cubic Tl3NbSe4 (I-43m, No. 217) | HSEsol | magnetization M 0.00 μB per atom
β-nickel diarsenide | DFT (PBE) | magnetization M 0.00 μB per atom
cubic RhPSe (P213, No. 198) | r2SCAN meta-GGA | magnetization M 0.00 μB per atom
ZrMn2Pt3Sb3 (Imm2) | r2SCAN meta-GGA | magnetization M 1.00 μB per atom
cubic Ba2HfTaO6 (Fm-3m, No. 225) | r2SCAN meta-GGA | magnetization M 0.00 μB per atom
tetragonal spinel trimanganese tetraoxide | HSE06 hybrid DFT | magnetization M 0.00 μB per atom [measured: saturation moment per atom = 0.2643 μB (spinel, single crystal, magnetometry)]
orthorhombic K2NaYBi2 (Ibam, No. 72) | r2SCAN+rVV10 | magnetization M 0.00 μB per atom
orthorhombic KNaCuAs (Pmmn, No. 59) | r2SCAN meta-GGA | magnetization M 0.00 μB per atom
orthorhombic SrCaZn2 (Pmmn, No. 59) | r2SCAN meta-GGA | magnetization M 0.00 μB per atom
AuThNTe (P4/nmm) | r2SCAN meta-GGA | magnetization M 0.00 μB per atom
orthorhombic MnBO3 (Pnma, No. 62) | r2SCAN+U | magnetization M 0.80 μB per atom
monoclinic Be2(HPO3)(H2PO2)2 (Cm, No. 8) | DFT (PBE) | magnetization M 0.00 μB per atom
cubic HgIr2O4 (Fd-3m, No. 227) | r2SCAN meta-GGA | magnetization M 0.00 μB per atom
orthorhombic LiYSiSe4 (Pnma, No. 62) | r2SCAN+rVV10 | magnetization M 0.00 μB per atom
rhombohedral BaZnOTe (R3m, No. 160) | HSE06 hybrid DFT | magnetization M 0.00 μB per atom
YBO3 (R-3c) | r2SCAN+U | magnetization M 0.00 μB per atom
triclinic (Se3S3)(Cl2)3 (P1, No. 1) | r2SCAN+D4 | magnetization M 0.00 μB per atom
Cs4Sn3I2Br10 (P4/m) | r2SCAN+rVV10 | magnetization M 0.00 μB per atom
tetragonal Mn6Au2Sn (I4/mmm, No. 139) | r2SCAN meta-GGA | magnetization M 0.00 μB per atom
cubic V6GaSn (F4132, No. 210) | DFT (PBE) | magnetization M 0.00 μB per atom
monoclinic Na2HfS3 (C2/m, No. 12) | r2SCAN+rVV10 | magnetization M 0.00 μB per atom
tetragonal Zr3Nb5N2 (P4/nmm, No. 129) | r2SCAN meta-GGA | magnetization M 0.00 μB per atom
tetragonal NaCuS (P4/nmm, No. 129) | r2SCAN meta-GGA | magnetization M 0.00 μB per atom
tetragonal Rb2OsO4 (I4/mmm, No. 139) | r2SCAN+rVV10 (remark: the magnetic order is undecided) | magnetization M 0.18 μB per atom